Calculated properties

compound	space group	system	functional	remark	electron effective mass [m_0]	measured
InBN₂	P-4m2	-	WC	-	0.16	-
zinc-blende AlP	F-43m	-1% biaxial strain in the (001) plane	DFT (PBE)	-	0.33	-
GaBP₂	P-4m2	-	DFT (PBEsol)	doubtful: the gap is so narrow that the bands may be inverted	0.25	-
zinc-blende silicon carbide	-	at 9 gigapascals	DFT (PBE)	-	0.29	SiC (zincblende, F-43m) at ambient pressure: electron mass 0.31 m_e
zinc-blende aluminum arsenide	F-43m	-	MS2	-	0.32	electron mass 0.71 m_e (density-of-states, X minimum)
zinc-blende cadmium telluride	-	-	WC	-	0.05	electron mass 0.11 m_e (zincblende, 300 K)
hexagonal Na3Sb	P63/mmc	-2% biaxial strain in the (0001) plane	PBE+D3(BJ)	-	0.08	-
MgHgS₂	P-4m2	-3% strain applied along the [001] axis	MS2	-	0.18	-
MgZnSSe	Pmm2	biaxial ε∥ = +0.8%, (010) plane	GLLB-SC	-	0.22	-
zinc germanium nitride	R-3m	-	PBE+rVV10L+U	-	0.35	-
zinc-blende ZnTe	-	biaxial ε∥ = -1.2%, (001) plane	optB86b-vdW	-	0.08	unstrained ZnTe (F-43m): electron mass 0.13 m_e
YAlN₂	P3m1	biaxial ε∥ = -3%, (0001) plane	r2SCAN meta-GGA	-	0.27	-
α-quartz SiO2	P3121	+2% biaxial strain in the (0001) plane, other dimensions held	mBJ	-	0.57	SiO2 (amorphous): electron mass 0.5 m_e (film, tunnelling effective mass, thermally grown thin oxide, Fowler-Nordheim tunnelling)
YGaN₂	P-4m2	biaxial ε∥ = -0.75%, (110) plane	DFT (PBEsol)	-	0.22	-
GaAl₂P₃	I-4m2	uniaxial ε_[001] = +1.6%, ε⊥ = 0	r2SCAN+D3(BJ)	-	0.34	-
Al₄AsP₃	P-43m	-	DFT (PBEsol)	-	0.29	-
NaLi2Rh3O6	C2/m	-	DFT (PBEsol)	doubtful	2.08	-
ZB gallium(III) arsenide	-	-4.5% (111) biaxial strain, out-of-plane dimension fixed	WC	doubtful	0.05	unstrained GaAs (F-43m): electron mass 0.066 m_e (band edge)
MgIn₂GeN₄	I-4	-	r2SCAN meta-GGA	-	0.14	-
cassiterite (stannic oxide)	-	-2.4% (001) biaxial strain, out-of-plane dimension fixed	DFT-LDA	-	0.20	unstrained SnO2 (P42/mnm): electron mass 0.3 m_e (density-of-states)
CaMg₂Sb₂	P-3m1	-	DFT (PBEsol)	-	0.29	-
wurtzite aluminum nitride	-	biaxial ε∥ = +1%, (0001) plane	GLLB-SC	-	0.32	-
ScGaN₂	P3m1	+2% (0001) biaxial strain, out-of-plane dimension fixed	DFT (PBEsol)	-	0.20	-
MgGeN2	R-3m	-	GLLB-SC	-	0.46	-